Computed values

β-Co by PW91 → stiffness matrix element C12 181.2 GPa, stiffness matrix element C44 141.7 GPa, max. atomic spin moment m_s 1.648 μ_B, Poisson's ratio (Hill) 0.304, longitudinal wave velocity of the polycrystalline aggregate 6.257 km/s, polycrystalline transverse sound velocity 3.320 km/s; vs experiment: C12 160 GPa (298 K), C44 92 GPa (298 K), Poisson's ratio 0.337 (β (fcc), 298 K); Co (P63/mmc): longitudinal speed of sound 5.88 km/s (293 K), transverse speed of sound 3.04 km/s (polycrystal); Co (cubic close-packed (fcc), nanocrystalline, Fm-3m): ordered moment 1.8 μB (film, 21.6 nm, for Co, 300 K, SQUID magnetometry)
fcc Ni by DFT (PBEsol) → stiffness matrix element C12 188.0 GPa, stiffness matrix element C44 152.0 GPa, max. atomic spin moment m_s 0.662 μ_B, Poisson's ratio (Hill) 0.297, longitudinal wave velocity of the polycrystalline aggregate 6.354 km/s, polycrystalline transverse sound velocity 3.416 km/s; vs experiment: C12 147.3 GPa (single crystal, 293 K, adiabatic), C44 123.5 GPa (single crystal, 298 K), ordered moment 0.6 μB (fcc, for Ni, 0 K, neutron diffraction), Poisson's ratio 0.31 (fcc), longitudinal speed of sound 5.81 km/s (298 K), transverse speed of sound 2960 m/s (from measured elastic properties)
fcc Fe (Fm-3m) by DFT (PBE) (remark: not the ground state) → stiffness matrix element C12 148.7 GPa, stiffness matrix element C44 184.3 GPa, max. atomic spin moment m_s 1.003 μ_B, Poisson's ratio (Hill) 0.228, longitudinal wave velocity of the polycrystalline aggregate 6.738 km/s, polycrystalline transverse sound velocity 4.002 km/s; vs experiment: C12 122 GPa (fcc, 1428 K), C44 77 GPa (γ (fcc), single crystal, 1428 K, adiabatic, approximate), ordered moment 0.7 μB (γ, for Fe, neutron diffraction); Fe (Im-3m): Poisson's ratio 0.29 (Armco iron), longitudinal speed of sound 5.85 km/s (293 K, isotropic solid), transverse speed of sound 3.178 km/s (298 K, quasi-isotropic)
rock-salt CrN (Fm-3m) by DFT-LDA (remark: not the ground state) → stiffness matrix element C12 187.3 GPa, stiffness matrix element C44 71.19 GPa, max. atomic spin moment m_s 1.103 μ_B, Poisson's ratio (Hill) 0.346, longitudinal wave velocity of the polycrystalline aggregate 8.502 km/s, polycrystalline transverse sound velocity 4.121 km/s; vs experiment: ordered moment 2.4 μB (for Cr, in the orthorhombic phase below the Néel point, by neutron diffraction); CrN (Fm-3m): Poisson's ratio 0.22 (film)